DFT results

zircon-type scandium vanadate, under 4 GPa by MACE-MPA-0 (machine-learned potential) => cell volume per atom 12 A^3/atom; vs expt.: ScVO4 (I41/amd) at ambient pressure: volume = 11.72 Å³/atom (diffraction)
trigonal Mg₂Cd₄S₃Se₃ in No. 156, under biaxial strain of -1% in the (0001) plane by r2SCAN => cell volume per atom 26 A^3/atom
hexagonal Ti₄GeC₂S in No. 187 by PBEsol => cell volume per atom 13 A^3/atom
tetragonal AuAlSe₂ in No. 122 by N12 => cell volume per atom 24 A^3/atom
tetragonal Ir₂CuZn in No. 99, -0.75% axial strain in the [100] direction by MACE-MPA-0 (machine-learned potential) => cell volume per atom 14 A^3/atom
tetragonal ZrTiAs in No. 139, under 5 GPa by r2SCAN => cell volume per atom 17 A^3/atom
tetragonal MgScTi₂N in No. 123 by r2SCAN => cell volume per atom 16 A^3/atom
tetragonal Sc₂RuIn in No. 123, under 6 GPa by LDA+SOC => cell volume per atom 17 A^3/atom; vs expt.: Sc2RuIn (P4/mmm) at ambient pressure: volume = 19.23 Å³/atom (293 K, diffraction)
rhombohedral Sr₂PdPt in No. 160 by MS0 => cell volume per atom 33 A^3/atom
tetragonal ScTaP in No. 129 by MS-PBEl => cell volume per atom 17 A^3/atom
orthorhombic WAlO₄ in No. 65, -1.5% axial strain in the [001] direction by PBEsol => cell volume per atom 10 A^3/atom; vs expt.: unstrained WAlO4 (C2/m): volume = 9.78 Å³/atom (diffraction)
Mo3S3Se2Te in Cm by rVV10 => cell volume per atom 21 A^3/atom
monoclinic Li₅InO₄ in No. 12 by MACE-MPA-0 (machine-learned potential) => cell volume per atom 11 A^3/atom
tetragonal CdPt₅P in No. 123 by PBEsol => cell volume per atom 15 A^3/atom
hexagonal Ni₃Sn in No. 194, under biaxial strain of +1.6% in the (0001) plane by LDA => cell volume per atom 12 A^3/atom; vs expt.: unstrained Ni3Sn (P63/mmc): volume = 12.89 Å³/atom (diffraction)
trigonal ordered AlP₀.₂₅Sb₀.₇₅ in No. 156 by r2SCAN => cell volume per atom 27 A^3/atom
monoclinic TiB₃N₄ in No. 6 by HSE06 => cell volume per atom 8 A^3/atom
Ga3NPSb in P3m1, at 6 GPa by MACE-MPA-0 (machine-learned potential) (remark: doubtful: it relaxed to a cell whose proportions differ from the given one's by over 8%) => cell volume per atom 18 A^3/atom
monoclinic Sc₂InAlN₄ in No. 10 by PBEsol => cell volume per atom 11 A^3/atom
TiPt6Pd in P4/mmm, +1% biaxial strain in the (001) plane by r2SCAN => cell volume per atom 15 A^3/atom
tetragonal CaMgSe₂ in No. 123 by optB88-vdW => cell volume per atom 24 A^3/atom
trigonal Nb₃Sn₂S₅Se₅ in No. 156 by r2SCAN+D3(BJ) => cell volume per atom 22 A^3/atom
orthorhombic Rb₂IBrF₂ in No. 63 by N12 => cell volume per atom 29 A^3/atom
Ga2AlBN4 in P-42m, +1.5% biaxial strain in the (001) plane by PET-OMAD-S (machine-learned potential) => cell volume per atom 10 A^3/atom